PBE predicts that CoRu$_3$Si$_4$ [Pm] (P = 8 GPa) has an a-axis length of 5.639 Å, a b-axis length of 2.906 Å, a c lattice constant of 6.230 Å, a density ρ of 7.717 g/cm^3, an average nearest-neighbor distance ⟨d$_{NN}$⟩ of 2.374 Å and an average distance from the Ru site to its 10 nearest neighbors of 2.606 Å.
As measured, LaBO3 (Pnma) has a = 5.874, b = 5.109, c = 8.258 Å (296 K, diffraction, on the paper's own axes). As measured, LaBO3 (high-temperature monoclinic, P21/m) at ambient pressure has a density of 5.06 g/cm³ (directly measured density). PBEsol gives λ-LaBO$_3$ (P = 3 GPa) an a-axis length of 5.706 Å, a b-axis length of 5.056 Å, a c lattice constant of 8.179 Å, a density ρ of 5.566 g/cm^3, an average nearest-neighbor distance ⟨d$_{NN}$⟩ of 1.581 Å and a shortest B–neighbor distance in the first coordination shell of 1.371 Å.
PBEsol gives BAlAsSb [R3m] an a-axis length of 3.844 Å, a c lattice constant of 19.31 Å, a density ρ of 4.726 g/cm^3 and an average nearest-neighbor distance ⟨d$_{NN}$⟩ of 2.230 Å.
PBE gives Ag$_2$InGaTe$_4$ [C2] an a-axis length of 9.169 Å, a b-axis length of 12.68 Å, a c lattice constant of 6.483 Å, a density ρ of 5.674 g/cm^3 and an average nearest-neighbor distance ⟨d$_{NN}$⟩ of 2.736 Å.